Calculations on AlTaTiC [P6̄m2, hexagonal] with r²SCAN yield a V/N of 14.0 Å³ per atom.
With BEEF-vdW, we obtain for Zn₂Hg₃Te₅ [I4̄m2, tetragonal] (+2.4% strain applied along the [001] axis) a V/N of 35.1 Å³ per atom.
With r²SCAN-L, we obtain for Al₃GaN₄ [P4̄3m, cubic] (biaxial ε∥ = +1.5%, (111) plane) a V/N of 10.9 Å³ per atom.
Calculations on PbNb₅ [P2/m, monoclinic] with GGA-PBEsol (remark: doubtful: it relaxed to a cell whose proportions differ from the given one's by over 8%) yield a V/N of 18.4 Å³ per atom.
When unstrained AgPt3 (Pm-3m) is measured, the volume is 14.83 Å³/atom (diffraction). Calculations on L1₂-ordered AgPt₃ (-1% strain applied along the [110] axis) with optB86b-vdW yield a V/N of 15.6 Å³ per atom.
Calculations on Sn₄AuIr [P4/mmm, tetragonal] with PET-OMat-S (machine-learned potential) yield a V/N of 23.9 Å³ per atom.
Calculations on VZrB₄ [P6/mmm, hexagonal] ((2+2) SL) with PET-MAD-S 1.6 (machine-learned potential) yield a V/N of 9.0 Å³ per atom.
Experimentally, unstrained B (R-3m) has a volume of 7.32 Å³/atom (diffraction). With GGA-PBEsol, we obtain for alpha-rhombohedral B (+1.5% strain applied along the [112̄0] axis) a V/N of 7.2 Å³ per atom.
With MACE-MPA-0+D3(BJ) (machine-learned potential), we obtain for CuKCs₄O₂Te [P4/mmm, tetragonal] a V/N of 35.4 Å³ per atom.
With PET-MAD-S 1.6+D3(BJ) (machine-learned potential), we obtain for CaSrPBr [R3m, rhombohedral] a V/N of 28.9 Å³ per atom.
Calculations on InAgZr [Cmcm, orthorhombic] with HISS yield a V/N of 20.5 Å³ per atom.
Calculations on Cd₂Br₃Cl₃ [C2, monoclinic] (pressure: 1.5 GPa) with r²SCAN yield a V/N of 28.2 Å³ per atom.
Calculations on ScInGaAl [Pmmm] with r²SCAN yield a V/N of 18.8 Å³ per atom.
Calculations on Al₃Cu₂PdZr₂Sc [Amm2, orthorhombic] with r²SCAN yield a V/N of 16.9 Å³ per atom.
With PET-OMAD-S (machine-learned potential), we obtain for TlRb₂NaF₆ [R3̄, rhombohedral] (biaxial ε∥ = -2.25%, (0001) plane) a V/N of 16.9 Å³ per atom.
Calculations on GaAl₃La₂Ca₂Si₄ [Cm, monoclinic] with HSE yield a V/N of 22.5 Å³ per atom.
With GGA-PBEsol, we obtain for CuNiCa₂ [Amm2, orthorhombic] a V/N of 21.7 Å³ per atom.
With GGA-PBEsol, we obtain for Hg₃ZnS₄ [Amm2, orthorhombic] a V/N of 24.9 Å³ per atom.
Calculations on Sc₂Se₃ [Pnma, orthorhombic] (biaxial ε∥ = +1.5%, (001) plane) with r²SCAN yield a V/N of 21.6 Å³ per atom.
Calculations on Cu₆NiRh [P4/mmm, tetragonal] with PET-OMat-S (machine-learned potential) yield a V/N of 12.0 Å³ per atom.
With LDA, we obtain for SrCu4P2 [R-3m] a V/N of 14.8 Å³ per atom.
Calculations on RbCsCaH4 [I4mm] with BLYP yield a V/N of 23.7 Å³ per atom.
With OFR2, we obtain for Ti2W3 [R-3m] a V/N of 15.8 Å³ per atom.
Calculations on Pd₄ZrHf [F4̄3m, cubic] with GGA-PBEsol yield a V/N of 16.7 Å³ per atom.
Calculations on Zn₄Cd₂S₅Se [R3m, rhombohedral] with vdW-DF3-opt1 yield a V/N of 21.7 Å³ per atom.
In experiments on Sn4Au (Aea2), the volume is 24.84 Å³/atom (diffraction). With PET-OMAD-S (machine-learned potential), we obtain for η-Sn₄Au [Ccce, orthorhombic] a V/N of 24.8 Å³ per atom.
With PBEsol0, we obtain for Fe₂SrO₆ [P3̄1m, trigonal] (remark: not the ground state) a V/N of 11.9 Å³ per atom.
Calculations on RuPt3 [I4/mmm] with r²SCAN+D3(BJ)-ATM yield a V/N of 14.7 Å³ per atom.
With GGA-PBEsol, we obtain for ScAsSe [I4/mmm, tetragonal] a V/N of 19.0 Å³ per atom.
Calculations on BaEu4Sc [P4/mmm] with PET-OMat-S (machine-learned potential) yield a V/N of 42.2 Å³ per atom.
With GGA-PBEsol, we obtain for Ba4Y3LuO10 [Cm] a V/N of 17.9 Å³ per atom.
Calculations on Al₂LuYO₆ [R3̄, rhombohedral] with GGA-PBEsol yield a V/N of 12.4 Å³ per atom.